Simulation summary

According to r2SCAN, monoclinic InGe$_{3}$N$_{5}$ (Cc, #9) has a volume of 13 Å³/atom. When AlF3 (R-3c) is measured, the volume is 10.90 Å³/atom (diffraction). According to r2SCAN, alpha-AlF$_{3}$ (R$\bar{3}$c, #167) has a volume of 11 Å³/atom. In the lab, CuBr (F-43m) shows a volume of 23.09 Å³/atom (diffraction). At the r2SCAN level, zinc-blende CuBr shows a volume of 23 Å³/atom. At the r2SCAN level, cubic CoNi$_{5}$ (F$\bar{4}$3m, #216) shows a volume of 11 Å³/atom. At the r2SCAN+rVV10 level, tetragonal AuInZrO$_{5}$ (P42$_{1}$2, #90) (no spin) shows a volume of 11 Å³/atom. At the r2SCAN level, orthorhombic Ba$_{2}$Ag$_{4}$O$_{3}$ (Cmcm, #63) shows a volume of 19 Å³/atom. According to r2SCAN+U+rVV10, Ni4O3(OH)2 (P-3m1) has a volume of 8 Å³/atom. According to r2SCAN+rVV10, Ag3RuCl6 (P-1, No. 2) has a volume of 22 Å³/atom. At the r2SCAN+U level, monoclinic Ni$_{3}$MoO$_{6}$ (C2, #5) shows a volume of 11 Å³/atom. According to r2SCAN+rVV10, AgSe2 (Pnnm) (no spin) has a volume of 23 Å³/atom. According to r2SCAN+U, rhombohedral Cu$_{3}$FeRh$_{4}$O$_{9}$ (R3m, #160) has a volume of 12 Å³/atom. According to PBEsol, Ti2Mn4SnGe (P4/mmm) has a volume of 13 Å³/atom.